r²SCAN gives Al substituting for Co in TiCo [Pm-3m] (1 in 16) a density of states N(E) averaged over approximately EF ± 0.4 eV of 0.664 states/eV per atom, a spin polarization near the Fermi level of 60.88 %, a cell spin magnetic moment of 13.82 μ_B and a largest on-site spin moment of 1.342 μ_B.
r²SCAN predicts that Ni2Co2Fe [#107] has a transverse elastic wave velocity in the polycrystal of 3.022 km/s and a Debye temperature from elastic wave velocities of 455.4 K.
r²SCAN predicts that an Al_Mg center in MgBaSiS4 [#11] (substitution level 1/4) has a cell spin magnetic moment of 1 μ_B and a largest on-site spin moment of 0.290 μ_B.
DFT-LDA gives W2Ta2S7Te [#1] a density of states N(E) averaged over approximately EF ± 0.4 eV of 0.466 states/eV per atom.
HSE predicts that a (001) film of RhMg2Ca8 (slab thickness of about 13 Å, indexed in the ordered cell, Ca atoms nearest the surface replaced with Li) has a calculated bandgap energy of 0.0 eV.
r²SCAN predicts that monoclinic BiBa2SbO6 has a V/N of 16 A^3/atom. Experimentally, BiBa2SbO6 (C2/m) has a volume of 15.54 Å³/atom (diffraction).
r²SCAN+D3(BJ) predicts that a Se_Te center (site 3 of 3) in V2Mo2S5Te3 [#8] (substitution level 1/6) has an energy of substitution of -0.9 eV.
HSE03 predicts that the (100) face of CaCs2Cl2I2 [#139] (8.1-Å-thick slab) has a calculated bandgap energy of 4.2 eV.
HISS predicts that a neutral Mg_Ag center (8-fold site) in AlAg4Mg3 [#166] (periodic cell with 32 atoms) has a density of states N(E) averaged over approximately EF ± 0.4 eV of 0.211 states/eV per atom.
GGA-PBEsol predicts that Sc substituting for La in La2ZnTiO6 [P21/c] (1 in 8) has an energy of substitution of 1.1 eV.
PET-OMat-S (machine-learned potential) gives Cs2IrClBr5 [I4mm] a V/N of 36 A^3/atom.
HISS predicts that a Br_Cl center in a sheet of scandium oxide chloride (ScOCl) (substitution level 1/8) has a calculated width of the largest electronic gap close to EF of 6.259 eV and a calculated energy of the lowest unoccupied state relative to the highest occupied state of 6.259 eV.